Calculated properties

compound & space group & system & measured & theory & result \\
\hline
Ni6Ga8Al & R-3 & Ge substituting for Ga (6-fold site), 1 in 16 & - & r²SCAN & lattice constant a 6.956 Å; lattice constant c 14.56 Å; mean distance from the doped site to its 6 nearest neighbours 2.391 Å; change in volume per atom 0.015 % \\
YZn4Ga & Cmmm, no. 65 & - & - & r²SCAN & lattice constant a 5.235 Å; lattice constant b 9.309 Å; lattice constant c 4.144 Å; density 6.910 g/cm³; mean distance to the nearest neighbour 2.642 Å; mean distance from Ga to its 8 nearest neighbours 2.653 Å \\
kesterite Cu2ZnGeS4 & I-4 & - & a = 5.342, c = 10.51 Å (X-ray diffraction) & r²SCAN & lattice constant a 5.308 Å; lattice constant c 10.52 Å \\
HfSeH2 & R3m, no. 160 & - & - & r²SCAN & lattice constant a 3.475 Å; lattice constant c 13.73 Å \\
ordered InSe0.75S0.25 & - & nanosheet & - & r²SCAN & lattice constant a 3.997 Å; lattice constant b 6.921 Å; height between the outermost atoms 5.367 Å \\
LuH2O2Cl & P21/m, no. 11 & - & a = 6.184, b = 3.513, c = 6.551 Å (single crystal, 140 K, single-crystal X-ray diffraction, on the paper's own axes) & HSE & lattice constant a 6.238 Å; lattice constant b 3.515 Å; lattice constant c 6.618 Å; density 5.769 g/cm³; mean distance to the nearest neighbour 1.450 Å; β of the conventional cell 104.2 ° \\
Rb2OsCl4Br2 & I4/mmm, no. 139 & - & - & r²SCAN & lattice constant a 7.179 Å; lattice constant c 10.16 Å; density 4.202 g/cm³; mean distance to the nearest neighbour 2.654 Å; shortest distance between two atoms 2.341 Å \\
Mo3SnS7Te & P3m1, no. 156 & Sb_Mo (site 1 of 3), 8.33% Sb & - & r²SCAN+rVV10 & lattice constant a 3.364 Å; lattice constant c 24.92 Å; mean distance from the doped site to its 6 nearest neighbours 2.569 Å; change in volume per atom 1.866 % \\
Ta4Nb3C7 & R-3m, no. 166 & Ge_C (site 2 of 4), 14.3% Ge & - & r²SCAN & lattice constant a 3.155 Å; lattice constant c 59.15 Å; mean distance from the doped site to its 6 nearest neighbours 2.868 Å; change in volume per atom 8.679 % \\
ordered In0.75Al0.25As & R-3m, no. 166 & Sn_In (site 2 of 2), 1 in 12 & - & r²SCAN & lattice constant a 3.943 Å; lattice constant c 38.86 Å; mean distance from the doped site to its 6 nearest neighbours 2.816 Å; change in volume per atom 0.129 % \\
Ru5PdGa6 & C2/m & Zn substituting for Ga (next to 6 Ga, 1 Pd and 7 Ru), 1 in 12 & - & r²SCAN & lattice constant a 7.370 Å; lattice constant b 12.73 Å; lattice constant c 4.252 Å; mean distance from the doped site to its 14 nearest neighbours 2.777 Å; change in volume per atom -0.025 % \\
In2Ga3Al2P7 & R3m & Tl substituting for In (site 1 of 2), 16.7% Tl & - & HSE & lattice constant a 3.955 Å; lattice constant c 68.03 Å; mean distance from the doped site to its 4 nearest neighbours 2.537 Å; change in volume per atom 0.240 % \\
zinc-blende aluminum nitride & - & Mn_Al, 1 in 27 & - & r²SCAN & lattice constant a 4.377 Å; mean distance from the doped site to its 4 nearest neighbours 1.968 Å; change in volume per atom 0.498 % \\
Ag5Al & Cmmm, no. 65 & - & - & r²SCAN & lattice constant a 4.059 Å; lattice constant b 12.13 Å; lattice constant c 4.114 Å \\
Ti & C2/m & Hf substituting for Ti (site 1 of 2), 1 in 36 & - & r²SCAN & lattice constant a 5.087 Å; lattice constant b 2.935 Å; lattice constant c 7.234 Å; mean distance from the doped site to its 12 nearest neighbours 2.951 Å; change in volume per atom 0.835 % \\
YbAg2Si2 & I4/mmm, no. 139 & Li_Ag, 1 in 10 & - & r²SCAN & lattice constant a 4.146 Å; lattice constant c 10.70 Å; mean distance from the doped site to its 4 nearest neighbours 2.575 Å; change in volume per atom -0.692 % \\